First-principles data

crystal; symmetry; system; method; remark; result; experimental value
CdZn5S4Se2; P3m1; -; Stillinger-Weber (force field); -; incompressibility 81 GPa; -
CaY3Pt4Cd2; C2; -; HSE; -; formation energy per atom -1.1 eV atom⁻¹; -
LiCuAl2O4; R-3m; 1 + 1 superlattice; HSE; -; formation energy per atom -2.4 eV atom⁻¹; -
TaAlCu4; F-43m; -; PET-OMat-S (machine-learned potential); -; incompressibility 158 GPa; -
YScZn4; C2/m; on the lattice of YScAg4; PET-OMat-S (machine-learned potential); without LO-TO splitting; highest optical phonon frequency at Γ 182 cm-1; -
Ge2RuNbO6; R3; -; r2SCAN+rVV10; -; lowest q = 0 optical phonon frequency ν_opt (minus sign if imaginary) -248.8 cm-1; -
SrGaAlS4; P4/nbm; -; PET-OMat-S (machine-learned potential); -; formation energy per atom -1.3 eV atom⁻¹; -
HfZrB2; Amm2; -; PET-OMAD-S (machine-learned potential); -; formation energy per atom -0.8 eV atom⁻¹; -
NbRhGe; F-43m; -; MVS; -; hole effective mass m_h* harmonically averaged over directions 0.433 m₀; -
Ca3Tl3SeS2Cl3; Cm; +2% uniaxial strain along [100], other dimensions held; r2SCAN+rVV10; -; "strain energy E_s 1.822 meV/atom; stress along the uniaxial loading direction (positive for tension) 1.032 GPa"; -
CdCN2; I-42d; -; r²SCAN; without LO-TO splitting; highest optical phonon frequency at Γ 2076 cm-1; -
RbSbO2; C2/c; -; GGA-PBEsol; without LO-TO splitting; highest optical phonon frequency at Γ 594 cm-1; -
In2Al5P3As4; R3m; -4.5% uniaxial strain along [0001]; DFT-LDA; -; calculated band-gap energy 1.0 eV; -
BaMg3Te4; P4/mmm; -; GGA-PBEsol; -; average volume per atom 31 Å³/atom; -
Ba4Zn3CdSn4; Imm2; -; HSE; -; formation energy per atom -0.6 eV atom⁻¹; -
monoclinic ZrO2; -; -; MACE-MPA-0 (machine-learned potential); -; average volume per atom 12 Å³/atom; volume 11.88 Å³/atom (diffraction)